Computed values

At the TPSS level, Ni$_{2}$BaPAs [P4mm, No. 99] (AFM, alternating (110) planes) (remark: doubtful) shows an electronic DOS in a window of about ±0.4 eV centered on the Fermi energy of 0.681 states/eV per atom.
According to DFT (PBEsol), cristobalite-type BPO$_{4}$ [I$\bar{4}$, No. 82] (remark: without LO-TO splitting) has a top zone-centre optical mode of 1098 1/cm.
In the lab, unstrained La2O3 (Ia-3) shows a volume of 18.62 Å³/atom (diffraction). According to r2SCAN+D3(BJ), cubic La$_{2}$O$_{3}$ (+1.6% (111) biaxial strain) has a V/N of 19 Å^3/atom.
At the PBE+D3(BJ) level, Mo2ReS6 [P3m1] (at 1.5 GPa) (remark: doubtful) shows a maximum local spin moment of 0.000 μ_B.
At the DFT (PBEsol) level, RuTeSe [Pmn2$_{1}$, No. 31] shows a reciprocal of the direction-averaged inverse hole effective mass of 0.502 m₀, a G$_{VRH}$ of 78.14 GPa, an E$_{VRH}$ of 196.1 GPa, an isotropic Poisson ratio (VRH) of 0.255 and a longitudinal sound speed in the polycrystalline material of 5.311 km s⁻¹.
According to PBE+D3, CdZn4Se5 [I-4m2] (-1% biaxial strain in the (100) plane) has an electron band mass of 0.09 m₀.
At the PET-MAD-S 1.6 (machine-learned potential) level, NbHfN$_{2}$ [P4/mmm, No. 123] shows a V/N of 11 Å^3/atom.
At the DFT-LDA level, ordered In$_{0.2}$Ga$_{0.8}$N [R3m, No. 160] (-3% (0001) biaxial strain) shows an electron band mass of 0.14 m₀.
According to SevenNet-0+D3(BJ) (machine-learned potential), Sn$_{3}$Mg$_{2}$O$_{5}$ [R3m, No. 160] has an enthalpy of formation of -1.6 eV/atom.
At the DFT-LDA level, Ge8S2Se5Te [Pm] (remark: doubtful: it includes the strain energy of another functional's geometry) shows an enthalpy of formation of -0.2 eV/atom.
According to DFT-LDA, Sb2Se3 [Pnma] has a reciprocal of the direction-averaged inverse hole effective mass of 0.389 m₀.
At the MACE-MPA-0 (machine-learned potential) level, HfZr7N8 [C2/m] (-1.5% biaxial strain in the (001) plane) shows a V/N of 12 Å^3/atom.
According to DFT (PBEsol), Ta$_{2}$LuYO$_{8}$ [P2, No. 3] (+2.4% (010) biaxial strain) has a V/N of 12 Å^3/atom.
According to AM05, Pb2ZrTiO6 [P4/mmm] (remark: doubtful) has a V/N of 13 Å^3/atom.
At the DFT (PBEsol) level, Ni$_{4}$Pt$_{3}$Fe$_{5}$ [Pm, No. 6] shows an electronic DOS in a window of about ±0.4 eV centered on the Fermi energy of 0.997 states/eV per atom, a spin polarization P close to the Fermi level of -33.87 % and a maximum local spin moment of 2.813 μ_B.
According to DFT (PBEsol), ZrSi$_{2}$O$_{6}$ [C222, No. 21] (under 8 GPa) has a distance from zirconium to the furthest atom in its first coordination sphere of 1.924 Å and a volume strain ε$_{V}$ of -8.152 %.
According to DFT (PBE), NbZrN$_{2}$ [P4/mmm, No. 123] has an electronic DOS in a window of about ±0.2 eV centered on the Fermi energy of 0.456 states/eV per atom.
According to MACE-MPA-0 (machine-learned potential), NiRuGeSi [Pm, No. 6] (-3% (001) biaxial strain) has a V/N of 13 Å^3/atom.
At the DFT-LDA level, PbSiGe$_{2}$ [P$\bar{4}$m2, No. 115] (ordered, space group P$\bar{4}$m2) shows an electronic DOS in a window of about ±0.4 eV centered on the Fermi energy of 0.157 states/eV per atom.
Experimentally, unstrained SiO2 (P3221) has a volume of 12.57 Å³/atom (diffraction). At the r2SCAN meta-GGA level, SiO$_{2}$ [P3$_{1}$21, No. 152] (+1.2% (0001) biaxial strain) shows a V/N of 13 Å^3/atom.
According to PET-OMat-S (machine-learned potential), ordered W$_{0.5}$Mo$_{0.5}$N [P$\bar{3}$m1, No. 164] has an enthalpy of formation of -0.4 eV/atom.
According to MACE-MPA-0 (machine-learned potential), AlTiBi$_{2}$O$_{6}$ [P4/mmm, No. 123] has a G$_{VRH}$ of 78.08 GPa, an E$_{VRH}$ of 201.4 GPa, a second-order elastic constant C$_{11}$ of 276.5 GPa, a second-order elastic constant C$_{12}$ of 91.33 GPa, a second-order elastic constant C$_{13}$ of 118.0 GPa and a second-order elastic constant C$_{33}$ of 228.6 GPa.
At the HSE06@PBE level, AlYO$_{3}$ [Imma, No. 74] (+0.75% uniaxial deformation along [001]) shows a computed band-gap energy of 6.2 eV.
Measurements on unstrained AlN (zinc blende, F-43m) find an electronic permittivity of 4.2. According to DFT (PBE), cubic AlN [F$\bar{4}$3m, No. 216] (+1.6% (001) biaxial strain) has a min. optical phonon freq. at Γ (imag. as negative) of 612.2 1/cm and a mean electronic dielectric constant ε$_{∞}$ of 4.694.